Calculated properties

| Crystal | Space group | System | measured | Theory | Remark | Atomic volume [Å3/atom] |
|---|---|---|---|---|---|---|
| Sn3S2Se | P-3m1 | - | - | GGA-PBE | - | 26 |
| Ba₂ZrPbO₆ | P4/mmm, No. 123 | SL with (m, n) = (1, 1) | - | GGA-PBE | - | 16 |
| HfTiH4 | P4/nmm | 2 + 2 superlattice | - | GGA-PBEsol | - | 8 |
| CdZnSSe | R3m, No. 160 | - | - | r2SCAN+D4 | - | 24 |
| AlGaP2 | P-4m2 | 1 + 1 superlattice | - | PET-MAD-S 1.6 (machine-learned potential) | - | 20 |
| TiMoSe₄ | P6̄m2, No. 187 | - | - | GFN1-xTB (tight binding) | doubtful: it relaxed to a cell whose proportions differ from the given one's by over 8% | 20 |
| Pb3CdTe2Se2 | Cm | 1 + 1 superlattice | - | GGA-PBEsol | - | 29 |
| SbNbC2 | P63mc | - | - | r2SCAN+D3(BJ) | - | 18 |
| ordered ZnSe₀.₅S₀.₅ | P3m1, No. 156 | SL with (m, n) = (4, 4) | - | Stillinger-Weber (force field) | - | 21 |
| Cu2In5Sn | P4mm | - | - | GGA-PBEsol | - | 21 |
| K₄Cl₂IBr | P2/c, No. 13 | SL with (m, n) = (2, 2) | - | DFT-LDA | - | 32 |
| Hf₃O | P6₃22, No. 182 | - | - | SevenNet-l3i5 (machine-learned potential) | - | 18 |
| WSiGe | P4/mmm, No. 123 | SL with (m, n) = (1, 1) | - | SevenNet-0 (machine-learned potential) | - | 15 |
| Cu₄O₂SeS | P2₁, No. 4 | SL with (m, n) = (2, 2) | - | GGA-PBEsol | - | 14 |
| A15 Nb₃Pt | - | - | volume 16.96 Å³/atom (diffraction) | GGA-PBEsol | - | 17 |
| CoNiSi₄ | P4/mmm, No. 123 | SL with (m, n) = (1, 1) | - | GGA-PBE | - | 13 |
| Zn₄S₂TeSe | I4̄2m, No. 121 | - | - | PET-OMAD-S (machine-learned potential) | - | 22 |
| Co₄NiPtCu₂ | P2/m, No. 10 | SL with (m, n) = (1, 1) | - | EAM (force field) | - | 12 |
| ZrSnS₃Te | P1, No. 1 | SL with (m, n) = (3, 3) | - | GGA-PBE | - | 34 |
| YLuO3 | P3m1 | 1 + 1 superlattice | - | MACE-MPA-0 (machine-learned potential) | - | 13 |
| Cs₄LiAgBi₂ | C2/m, No. 12 | SL with (m, n) = (1, 1) | - | GGA-PBE | - | 46 |
| AlGaNP | Pm, No. 6 | SL with (m, n) = (3, 3) | - | GGA-PBE | - | 16 |
| Li₄Ag₂BiSb | P4̄m2, No. 115 | SL with (m, n) = (2, 2) | - | GGA-PBEsol | - | 18 |
| Sn₂Ge₂SSe₂Te | Pm, No. 6 | SL with (m, n) = (2, 2) | - | rev-vdW-DF2 | - | 26 |
| Au₂Ni₂Pd₂InGe | P3m1, No. 156 | SL with (m, n) = (1, 1) | - | PET-OMat-S (machine-learned potential) | - | 16 |
| AlGaPAs | Pmm2 | 1 + 1 superlattice | - | DFT-LDA | - | 21 |
| antifluorite Na₂O | - | - | volume 14.25 Å³/atom (diffraction) | MACE-MPA-0 (machine-learned potential) | - | 15 |
| CdAs₂ | I4₁22, No. 98 | - | - | r²SCAN | - | 25 |
| alpha-Ti | P63/mmc | - | volume 17.64 Å³/atom (diffraction) | GGA-PBEsol | - | 17 |
| AgTaO₃ | R3̄c, No. 167 | - | AgTaO3 (R3c): volume 12.10 Å³/atom (diffraction) | MACE-MPA-0 (machine-learned potential) | - | 13 |
| InAuB2C2 | P-3m1 | - | - | r2SCAN+rVV10 | doubtful: it relaxed to a cell whose proportions differ from the given one's by over 8% | 11 |
| WMoP2As2 | Cm | - | - | MACE-MPA-0 (machine-learned potential) | - | 16 |